- AsSbI6 (R3), sheet, 1 layer: PBE+D3(BJ) E_vac − E_VBM 5.99 eV
- Ga₂AlN₂As (P3m1, no. 156), oxygen at the nitrogen position (next to 1 Al and 3 Ga), 25% O doping: PBEsol lattice constant a 3.292 angstrom, cell length c 9.760 angstrom, average distance from the impurity site to the 4 nearest atoms 2.126 angstrom, relative change in mean atomic volume 8.009 %
- LaLuO3, (11-20) film, about 8 Å thick (on the ordered crystal's own axes), with Sc for the outermost La: PBE calculated band-gap energy 2.66 eV
- InAlPSb (P3m1), (11-20) surface, 8.5 Å film: WC E_vac − E_VBM 4.93 eV
- (0 1 0) GaAl₃PAs₃ surface (Cm, no. 8), 10.0 Å slab: PET-OMAD-S (machine-learned potential) surface energy σ 0.79 J/m²
- (0 1 0) InGa₄P₃As₂ surface (Cm, no. 8), 4.0 Å slab: PBEsol surface energy σ 0.59 J/m²
- (0 0 1) rock-salt SrO surface, 13.0 Å slab: PBEsol (remark: doubtful: it includes the strain energy of another functional's geometry) surface energy σ 0.60 J/m²
- (112̄0) TiWC surface (P3m1, no. 156), 6.0 Å slab: PBEsol vacuum work function 3.74 eV
- In₃GaS₆ (R3, no. 146): PBE volume 21.8 Å³ per atom
- LiI (Fm3̄m, no. 225): r²SCAN volume 27.4 Å³ per atom; vs experiment: volume 27.00 Å³/atom (diffraction)
- CaHfIrZn (F-43m), neutral Zn-on-Hf antisite, 32-atom cell: PBE density of electronic states g(E) within roughly 0.4 eV on either side of the Fermi level 0.550 states/eV per atom
- Ga₄PAs₃ (Cm, no. 8): PET-OMAD-S+D3(BJ) (machine-learned potential) volume 21.3 Å³ per atom
- Sn3SiO8 (Immm): LDA volume 10.8 Å³ per atom
- In5Al2P7 (Cm), Si substituting for Al (site 1 of 2), 1 in 6: SevenNet-l3i5+D3(BJ) (machine-learned potential) ΔE_sub 1.05 eV
- HfZr2N3 (P-3m1), (10-10) surface, 11.0 Å film: PBE (remark: doubtful: it includes the strain energy of another functional's geometry) surface energy σ 2.50 J/m²
- (1 0 0) Ag₅Cl₃Br₂ surface (Immm, no. 71), 3.9 Å slab: LDA EA 4.36 eV